* AlCInO (P3m1), (0001)-plane biaxial strain: +2.4%, cell clamped out of plane: GGA-PBEsol mean distance to the nearest neighbour 2.015 Å, shortest distance from Al to its first shell of neighbours 1.924 Å, longest distance from Al to its first shell of neighbours 2.062 Å
* beta-lead dioxide, -3% axial strain along [001] at fixed cross-section: GGA-PBE mean distance to the nearest neighbour 2.172 Å, shortest distance from O to its first shell of neighbours 2.172 Å, longest distance from O to its first shell of neighbours 2.206 Å
* chalcopyrite lithium indium telluride, (001)-plane biaxial strain: +4.5%, cell clamped out of plane: GGA-PBE mean distance to the nearest neighbour 2.879 Å, shortest distance from In to its first shell of neighbours 2.868 Å, longest distance from In to its first shell of neighbours 2.868 Å
* ordered In$_{1.5}$Sc$_{1.5}$BN$_4$ (P3m1), in the In$_3$Ga$_3$B$_2$N$_8$ lattice: GGA-PBE mean distance to the nearest neighbour 1.870 Å, mean distance from the Sc site to its 4 nearest neighbours 2.017 Å
* sodium niobate (NaNbO$_3$) (R3c): GGA-PBEsol (remark: doubtful) mean distance to the nearest neighbour 1.983 Å, shortest distance from Nb to another atom 1.876 Å
* FeLi$_2$Ni$_3$O$_8$ (R$\bar{3}$m), +3% axial strain along [0001] at fixed cross-section: GGA-PBEsol (remark: doubtful) mean distance to the nearest neighbour 1.909 Å, shortest distance from Li to its first shell of neighbours 1.957 Å, longest distance from Li to its first shell of neighbours 1.979 Å
* tungsten ditelluride (WTe$_2$), 2D slab, biaxial strain ε$_∥$ = +1.5%: GGA-PBE mean distance to the nearest neighbour 2.753 Å, height between the outermost atoms 3.594 Å, shortest distance from W to its first shell of neighbours 2.753 Å, longest distance from W to its first shell of neighbours 2.753 Å
* CaTiNP (R3m), on the lattice of CaHfNP: GGA-PBE mean distance to the nearest neighbour 2.417 Å, mean distance from the Ti site to its 3 nearest neighbours 2.267 Å
* Al$_5$As$_6$Ga (Pm), in the GaAl$_5$P$_6$ lattice: GGA-PBEsol mean distance to the nearest neighbour 2.366 Å, mean distance from the As site to its 4 nearest neighbours 2.367 Å
* MnNi$_2$O$_3$ (P$\bar{3}$m1), in the CuNi$_2$O$_3$ lattice: GGA-PBE mean distance to the nearest neighbour 2.085 Å, mean distance from the Mn site to its 6 nearest neighbours 2.090 Å
* wurtzite gallium arsenide (P6$_3$mc), +3.6% axial strain along [0001] at fixed cross-section: GGA-PBEsol mean distance to the nearest neighbour 2.467 Å, shortest distance from As to its first shell of neighbours 2.467 Å, longest distance from As to its first shell of neighbours 2.522 Å
* Fe$_6$Ge$_6$Sc (P6/mmm), [1$\bar{1}$00], [11$\bar{2}$0] shear strain component = +1.5%: GGA-PBE mean distance to the nearest neighbour 2.523 Å, shortest distance from Fe to its first shell of neighbours 2.483 Å, longest distance from Fe to its first shell of neighbours 2.658 Å
* ordered Mo$_{0.25}$W$_{0.75}$S$_{0.5}$Se$_{1.5}$, 2D slab, biaxial strain ε$_∥$ = +3%: GGA-PBE mean distance to the nearest neighbour 2.501 Å, height between the outermost atoms 3.343 Å, shortest distance from Se to its first shell of neighbours 2.561 Å, longest distance from Se to its first shell of neighbours 2.584 Å
* sodium antimonite (NaSbO$_2$) (P4mm), -2% isotropic strain within the (110) plane: GGA-PBEsol mean distance to the nearest neighbour 2.131 Å, shortest distance from Sb to its first shell of neighbours 2.081 Å, longest distance from Sb to its first shell of neighbours 2.081 Å
* NbS2, sheet, on the lattice of NbSe2: GGA-PBEsol mean distance to the nearest neighbour 2.491 Å, height between the outermost atoms 3.035 Å, mean distance from the S site to its 3 nearest neighbours 2.491 Å
* Br$_6$GdLa, 2D slab, in the GdYBr$_6$ lattice: GGA-PBE mean distance to the nearest neighbour 2.847 Å, height between the outermost atoms 3.337 Å, mean distance from the La site to its 6 nearest neighbours 2.942 Å
* ordered Sn$_{0.125}$Si$_{0.375}$Ge$_{0.5}$ (I$\bar{4}$2m), [001], [110] shear strain component = +1.2%: GGA-PBEsol mean distance to the nearest neighbour 2.422 Å, shortest distance from Sn to its first shell of neighbours 2.599 Å, longest distance from Sn to its first shell of neighbours 2.610 Å
* B-tantalum pentoxide: GGA-PBE (remark: doubtful) mean distance to the nearest neighbour 1.907 Å, lattice constant a 12.94 Å; vs observed: a = 12.785, b = 4.854, c = 5.528 Å (X-ray powder diffraction, on the paper's own axes)
* thorium titanate (ThTi$_2$O$_6$) (C2/m), +3% axial strain along [001] at fixed cross-section: r²SCAN mean distance to the nearest neighbour 1.950 Å, shortest distance from Th to its first shell of neighbours 2.331 Å, longest distance from Th to its first shell of neighbours 2.405 Å
* BiTe$_3$Y (R3m), (0001)-plane biaxial strain: +1.6%, cell clamped out of plane: PBE+D3(BJ) mean distance to the nearest neighbour 3.054 Å, shortest distance from Te to its first shell of neighbours 3.009 Å, longest distance from Te to its first shell of neighbours 3.342 Å
* AlTaO4 (I-4m2), -3% biaxial strain in the (001) plane, other dimensions held: GGA-PBE mean distance to the nearest neighbour 1.909 Å, shortest distance from O to its first shell of neighbours 1.900 Å, longest distance from O to its first shell of neighbours 2.016 Å
* Ge$_2$N$_2$O (Cmc2$_1$), in the Ti$_2$N$_2$O lattice: GGA-PBEsol mean distance to the nearest neighbour 1.847 Å, mean distance from the Ge site to its 4 nearest neighbours 1.878 Å
* SnTe$_4$Ti (P2/m), in the TiPtTe$_4$ lattice: rev-vdW-DF2 mean distance to the nearest neighbour 2.762 Å, mean distance from the Sn site to its 6 nearest neighbours 2.923 Å
* CoMn$_2$NiP$_2$ (P2$_1$/m), [001], [010] shear strain component = +4.5%: GGA-PBEsol mean distance to the nearest neighbour 2.217 Å, shortest distance from Ni to its first shell of neighbours 2.172 Å, longest distance from Ni to its first shell of neighbours 2.735 Å
* ordered Si$_{2.5}$Ge$_{0.5}$C$_2$ (Cm), [100], [010] shear strain component = +6.75%: GGA-PBE mean distance to the nearest neighbour 1.853 Å, shortest distance from C to its first shell of neighbours 1.590 Å, longest distance from C to its first shell of neighbours 2.021 Å
* BrCs$_3$I$_2$ (C2/m), (010)-plane biaxial strain: +3%, cell clamped out of plane: GGA-PBEsol mean distance to the nearest neighbour 3.840 Å, shortest distance from Br to its first shell of neighbours 3.781 Å, longest distance from Br to its first shell of neighbours 3.988 Å
* C$_2$N$_4$OY$_2$ (C2/c), (001)-plane biaxial strain: +1%, cell clamped out of plane: GGA-PBE mean distance to the nearest neighbour 1.591 Å, shortest distance from C to its first shell of neighbours 1.232 Å, longest distance from C to its first shell of neighbours 1.241 Å
* ScB7N8 (Cm), +3% uniaxial strain along [010], other dimensions held: PBE+D3(BJ) mean distance to the nearest neighbour 1.488 Å, shortest distance from B to its first shell of neighbours 1.393 Å, longest distance from B to its first shell of neighbours 1.670 Å
* C$_4$Si$_2$TaTi$_5$ (P$\bar{3}$m1), [1$\bar{1}$00], [11$\bar{2}$0] shear strain component = +4.5%: LDA mean distance to the nearest neighbour 2.168 Å, shortest distance from Ta to its first shell of neighbours 2.179 Å, longest distance from Ta to its first shell of neighbours 2.213 Å
* N$_2$WZr (R$\bar{3}$m), in the ZrTiN$_2$ lattice: GGA-PBE mean distance to the nearest neighbour 2.200 Å, mean distance from the W site to its 6 nearest neighbours 2.184 Å
* MnNi (P4/mmm), in the PtMn lattice: GGA-PBEsol mean distance to the nearest neighbour 2.679 Å, mean distance from the Ni site to its 12 nearest neighbours 2.700 Å
* N$_7$Nb$_5$TaTi (I4mm), [001], [100] shear strain component = +3.6%: GGA-PBE mean distance to the nearest neighbour 2.167 Å, shortest distance from Ti to its first shell of neighbours 2.068 Å, longest distance from Ti to its first shell of neighbours 2.186 Å